DFT results

crystal  symmetry  functional  calculated band gap [eV]  observed
C<sub>5</sub>H<sub>2</sub>F<sub>4</sub>N<sub>2</sub>  P2<sub>1</sub>/c  hybrid DFT (HSE06)  4.92  -
B1 barium selenide  -  GW (G₀W₀@r²SCAN)  3.58  band gap 3.6 eV
Pt<sub>9</sub>Sn<sub>2</sub>Ge  P4/mmm  hybrid DFT (HSE06)  0.00  -
(H<sub>3</sub>O)NO<sub>3</sub>·2H<sub>2</sub>O  P2<sub>1</sub>2<sub>1</sub>2<sub>1</sub>  r²SCAN+rVV10  4.21  -